{"formula": "CdHgS2", "sg": "P-4m2", "xc": "GGA-PBE", "average volume per atom [Å3/atom]": 26.5}
{"formula": "cubic cesium rubidium platinum chloride (CsRbPtCl₆)", "sg": "F4̄3m", "xc": "r²SCAN", "average volume per atom [Å3/atom]": 29.2}
{"formula": "B20 cobalt monosilicide", "xc": "SevenNet-0+D3(BJ) (machine-learned potential)", "average volume per atom [Å3/atom]": 10.5}
{"formula": "tetragonal intermetallic La₂MgZn", "sg": "P4/mmm", "xc": "GGA-PBE", "average volume per atom [Å3/atom]": 28.8}
{"formula": "orthorhombic Sn₆SiGeO₁₆", "sg": "Immm", "xc": "GGA-PBEsol", "average volume per atom [Å3/atom]": 11.2}
{"formula": "monoclinic Mg₃SnPb₂S₃Se₃", "sg": "Cm", "xc": "GGA-PBE", "average volume per atom [Å3/atom]": 23.7}
{"formula": "cubic lanthanum iron oxide (LaFeO₃)", "sg": "Pm3̄m", "xc": "LDA", "average volume per atom [Å3/atom]": 10.6, "experiment": "LaFeO3 (Pnma): volume = 12.11 Å³/atom (diffraction)"}
{"formula": "monoclinic SnSSe", "sg": "P2/m", "xc": "PBE+D3(BJ)", "average volume per atom [Å3/atom]": 24.1}
{"formula": "orthorhombic yttrium scandium iron antimonide (Y₃Sc₃FeSb₂)", "sg": "Amm2", "xc": "PET-OMat-S (machine-learned potential)", "average volume per atom [Å3/atom]": 24.5}
{"formula": "tetragonal Ga₂Al₃PAs₄", "sg": "I4̄m2", "xc": "GGA-PBEsol", "average volume per atom [Å3/atom]": 22.3}
{"formula": "orthorhombic SnSiO₄", "sg": "Cmmm", "xc": "SevenNet-l3i5 (machine-learned potential)", "average volume per atom [Å3/atom]": 10.1}
{"formula": "CoWP", "sg": "Pnma", "xc": "PET-OMat-S (machine-learned potential)", "average volume per atom [Å3/atom]": 12.2}
{"formula": "Si", "sg": "Pm-3m", "xc": "r²SCAN", "average volume per atom [Å3/atom]": 16.1, "experiment": "Si (Fd-3m): volume = 20.02 Å³/atom (298 K, diffraction)"}
{"formula": "Ga4Al2SbP2N3", "sg": "Pm", "xc": "GGA-PBEsol", "average volume per atom [Å3/atom]": 16.4}
{"formula": "monoclinic In₆AlGaTe₇S", "sg": "Cm", "xc": "GGA-PBEsol", "average volume per atom [Å3/atom]": 29.7}
{"formula": "rhombohedral indium gallium oxide (In₃GaO₆)", "sg": "R3", "xc": "PET-MAD-S 1.6+D3(BJ) (machine-learned potential)", "average volume per atom [Å3/atom]": 11.8}
{"formula": "LiInW2O8", "sg": "P2", "xc": "GGA-PBE", "average volume per atom [Å3/atom]": 12.0, "experiment": "LiInW2O8 (C2/c): volume = 11.47 Å³/atom (293 K, diffraction)"}
{"formula": "Lu2AlGaO6", "sg": "Cm", "xc": "GGA-PBE", "average volume per atom [Å3/atom]": 12.1}
{"formula": "YScAlN3", "sg": "P2/m", "xc": "LDA", "average volume per atom [Å3/atom]": 11.0}
{"formula": "triclinic SnGe₂S₅O", "sg": "P1", "xc": "MACE-MPA-0+D3(BJ) (machine-learned potential)", "average volume per atom [Å3/atom]": 22.8}
{"formula": "tetragonal FeCo₈Se₃S₅", "sg": "I4mm", "xc": "GGA-PBEsol", "average volume per atom [Å3/atom]": 14.0}
{"formula": "orthorhombic palladium nickel silicide (PdNiSi₂)", "sg": "Pmn2₁", "xc": "LDA", "average volume per atom [Å3/atom]": 13.0}
{"formula": "Fe2GeSi", "sg": "Pmn21", "xc": "GGA-PBEsol", "average volume per atom [Å3/atom]": 12.4}
{"formula": "rhombohedral CoNiGeSi₃", "sg": "R3m", "xc": "PET-OMat-S (machine-learned potential)", "average volume per atom [Å3/atom]": 13.6}